Computed values

Q: What does r2SCAN give for cubic Ni2CuAl [Fm-3m, No. 225]?
A: The energy of formation is -0.36 eV per atom.
When Ni2CuAl (alloy, Pm-3m) is measured, the formation enthalpy is -155.6 kJ/mol (high-temperature direct reaction calorimetry).

Q: What does r²SCAN, harmonic give for BaPbScTaO6 [R3m]?
A: The lowest optical phonon at Γ (negative if imaginary) by r2SCAN is 49 cm⁻¹, the highest phonon at Γ without the LO shift by r2SCAN is 822 cm⁻¹, the lowest phonon among the waves that double the cell (negative if imaginary) by r2SCAN is 28 cm⁻¹, the most imaginary phonon (negative, or 0 if there is none) by r2SCAN is 0 cm⁻¹, the top of the phonon spectrum by r2SCAN is 825 cm⁻¹ and the mean phonon frequency by r2SCAN is 294 cm⁻¹.

Task: estimate the r²SCAN+rVV10 result for rhombohedral CsCdAl3Sn2Ge6Te4 [R-3m, No. 166].
Answer: volume 32.0 Å³ per atom

Q: What does r²SCAN+U give for SrBi2O4 [C2/m]?
A: The volume is 20.1 Å³ per atom.